DFT-HSE06 gives monoclinic Cd$_7$Hg$_8$O$_{16}$Sn (C2/m) a formation energy of -0.72 eV per atom. r2SCAN+rVV10 predicts that tetragonal As$_2$Cd (I4$_1$22) has a calculated minimum direct band gap of 1.13 eV. As measured, Mg2O7V2 (P-1) has a volume of 12.13 Å³/atom (diffraction). r2SCAN+rVV10 predicts that monoclinic Mg$_2$O$_7$V$_2$ (C2/c) has an atomic volume of 13.0 Å^3/atom. r2SCAN+rVV10 gives La2MgTe4 (I-42d) a calculated minimum direct band gap of 1.33 eV. In experiments on Li2O6TeZr (R3), the band gap is 4.06 eV. DFT-HSE06 gives rhombohedral Li$_2$O$_6$TeZr (R3) a calculated VBM–CBM gap of 4.86 eV. r2SCAN+D4 gives monoclinic Bi$_2$OS$_2$ (C2/m) a formation energy of -0.73 eV per atom. DFT-r2SCAN gives rhombohedral C$_{15}$ClNb$_4$Zr$_{12}$ (R3m) (treated as non-magnetic) a formation energy of -0.90 eV per atom. DFT-r2SCAN gives Sc3Ni6Ge2 (Im-3m) a formation energy of -0.60 eV per atom. r2SCAN+U predicts that triclinic AsBiMnO$_5$ (P$\bar{1}$) has a net magnetic moment μ of 0.00 Bohr magnetons per atom. DFT-r2SCAN gives triclinic K$_2$Mo$_2$O$_7$ (P$\bar{1}$) a net magnetic moment μ of 0.00 Bohr magnetons per atom. DFT-r2SCAN predicts that the (10$\bar{1}$2) facet of hexagonal Au$_2$Ce$_3$Sb$_3$ (P6$_3$/mmc) has a WF of 3.78 eV. DFT-r2SCAN predicts that the (010) facet of orthorhombic BaNd$_2$NiO$_5$ (Immm) has a specific surface energy of 0.87 J/m^2.